Computed values

TiMnIr6 in P-6m2 was studied in rev-vdW-DF2, where its magnetic moment equals 0.16 μ_B/atom.
Within HSE06+D3, C2H6N10O2 in P-1 (pressurized to 1.5 GPa) is found to have an average volume per atom of 8.4 Å³ per atom. In the lab, C2H6N10O2 (P-1) at ambient pressure shows a volume of 8.77 Å³/atom (298 K, diffraction).